When RbCa$_{2}$Th$_{2}$Ti$_{4}$VO$_{16}$ (space group P2$_{1}$/c) is calculated with r2SCAN meta-GGA, the E$_{form}$ is -3.4 eV per atom. When MnFe$_{3}$Al$_{4}$ (space group I4/mmm) is calculated with r2SCAN meta-GGA, the bulk modulus is 117 GPa. When Hg$_{5}$Cd$_{12}$GeSe$_{6}$S$_{12}$ (space group Cm) is calculated with r2SCAN+rVV10, the bulk modulus is 52 GPa. When Al$_{2}$Ti$_{5}$N$_{3}$ (space group R$\bar{3}$m) is calculated with r2SCAN meta-GGA, the net spin moment is 0.0 Bohr magnetons per atom. When C<sub>5</sub>CrTa<sub>5</sub>W (space group No. 8) is calculated with r2SCAN meta-GGA, the bulk modulus is 250 GPa. When P4S3I2 (space group Pnma) is calculated with HSE06 hybrid DFT, the calculated VBM–CBM gap is 2.4 eV. We ran r2SCAN+rVV10 on Zn$_{4}$Sb$_{5}$I (space group I$\bar{4}$) and found that its density ρ is 5.52 g/cc, its decomposition energy (negative if stable) is 33 meV atom⁻¹ and its cohesive energy is 2.33 eV per atom. We ran HSEsol on Cs$_{4}$CuInGe$_{2}$S$_{8}$ (space group C2) and found that its calculated VBM–CBM gap is 3.4 eV. We ran DFT (PBEsol) on the (221) surface plane of TiRe (space group Pm$\bar{3}$m) and found that its work function is 4.2 eV. When Mg$_{9}$In$_{2}$O$_{12}$ (space group P$\bar{3}$m1) is calculated with r2SCAN meta-GGA, the G-modulus is 100 GPa and the E-modulus is 247 GPa. We ran r2SCAN meta-GGA on Zr$_{3}$SiC$_{2}$ (space group P6$_{3}$/mmc) and found that its E$_{form}$ is -0.9 eV per atom. When B2 PdZn (space group Pm-3m) is calculated with r2SCAN meta-GGA, the E$_{form}$ is -0.6 eV per atom. When K$_{2}$MoO$_{4}$ (space group C2/m) is calculated with r2SCAN+rVV10, the G-modulus is 12 GPa and the E-modulus is 31 GPa. When NaGaSi2O6 (space group Pbca) is calculated with r2SCAN meta-GGA, the volume is 10 Å³ per atom. As measured, NaGaSi2O6 (C2/c) has a volume of 10.40 Å³/atom (145 K, diffraction). When TmMg$_{7}$B$_{16}$ (space group P6/mmm) is calculated with r2SCAN meta-GGA, the E$_{form}$ is -0.3 eV per atom. When GeOsS (space group Pmn2$_{1}$) is calculated with DD-r2SCANH with spin-orbit coupling, the calculated VBM–CBM gap is 1.1 eV.